First-principles data

Na<sub>3</sub>CaYSe<sub>4</sub> in P-43m, no. 215
functional: DFT (r2SCAN)
heat of formation: -1.50 eV per atom

BaZrSe3 in Pnma
functional: DFT (r2SCAN)
heat of formation: -1.95 eV per atom

Hf<sub>4</sub>C<sub>3</sub>N in R-3m, no. 166, +1% biaxial strain in the (0001) plane
functional: DFT (PBE)
a-axis length: 3.305 Å
c-axis lattice parameter: 31.82 Å
ρ<sub>calc</sub>: 12.64 g cm⁻³
mean nearest-neighbour distance: 2.297 Å
distance from carbon to the closest atom in its first coordination shell: 2.272 Å
maximum distance from C to its first-shell neighbors: 2.365 Å

rubidium auride in Pm-3m, no. 221, -3% biaxial strain in the (001) plane
functional: DFT (PBE)
strain energy per atom: 5.220 meV atom⁻¹
average in-plane normal stress (+ tensile, − compressive): -0.741 GPa

PTO in Pm-3m, no. 221, on the lattice of BaTiO3
functional: DFT (PBEsol)
ν (Hill average): 0.265
speed of sound (longitudinal, polycrystalline): 5.785 km s⁻¹
S-wave velocity of the polycrystalline material: 3.271 km s⁻¹
Θ<sub>D</sub> (elastic): 465.0 K
experiment: unstrained PbTiO3 (tetragonal perovskite, P4mm): Poisson's ratio 0.2; unstrained PbTiO3 (P4mm): Debye temperature 337 K (polycrystal, calorimetric, specific heat)

platinum silicide in P2<sub>1</sub>3, no. 198
functional: DFT (PBEsol)
ρ<sub>calc</sub>: 12.54 g cm⁻³
mean nearest-neighbour distance: 2.452 Å
a-axis length: 4.907 Å
⟨d⟩ from the Pt site to its 13 NNs: 2.876 Å
experiment: PtSi (MnP type, Pnma): density 12.4 g/cm³

Si<sub>2</sub>CGe in Pmm2, no. 25
functional: PET-OMAD-S (machine-learned potential)
lowest q = 0 optical phonon frequency ν<sub>opt</sub> (minus sign if imaginary): 161.8 cm⁻¹

ordered Ge<sub>0.1875</sub>Si<sub>0.8125</sub> in Cm, no. 8
functional: DFT (PBE)
remark: doubtful
effective mass of electrons: 0.29 m_e

CuPt-ordered GaAlAs2 in R3m
functional: PET-OMat-S+D3(BJ) (machine-learned potential)
mean atomic volume: 22.9 Å³/atom

Cs<sub>2</sub>PbSnBr<sub>6</sub> in P4/mmm, no. 123, +3.6% uniaxial strain along [100]
functional: AM05
calculated energy gap: 1.02 eV

Cd₂AsBr in R-3m, No. 166
functional: DFT (r2SCAN)
density of electronic states g(E) within roughly 0.2 eV on either side of the Fermi level: 0.187 states/eV per atom
Fermi velocity averaged over the Fermi surface: 5.321 10⁵ m/s

silica in C2, no. 5, +2% biaxial strain in the (001) plane
functional: non-SCC DFTB (tight binding)
mean atomic volume: 16.6 Å³/atom
experiment: unstrained SiO2 (P3221): volume 12.55 Å³/atom (diffraction)

valentinite (antimony(III) oxide)
functional: DFT (PBEsol)
effective mass of electrons: 0.52 m_e

Cd<sub>3</sub>CTe in Pmmm, no. 47, at 2 GPa
functional: DFT (PBE)
remark: doubtful
b lattice parameter: 4.340 Å
distance from carbon to the closest atom in its first coordination shell: 2.170 Å
maximum distance from C to its first-shell neighbors: 2.170 Å

ordered In<sub>0.5</sub>Ga<sub>0.5</sub>Sb in P3m1, no. 156, -3.6% biaxial strain in the (10-10) plane, other dimensions held
functional: MACE-MPA-0 (machine-learned potential)
strain energy per atom: 29.94 meV atom⁻¹
average in-plane normal stress (+ tensile, − compressive): -4.364 GPa

K<sub>3</sub>Mn<sub>2</sub>NiO<sub>6</sub> in P-1, no. 2
functional: PBE+U
net magnetization: 0.58 μB per atom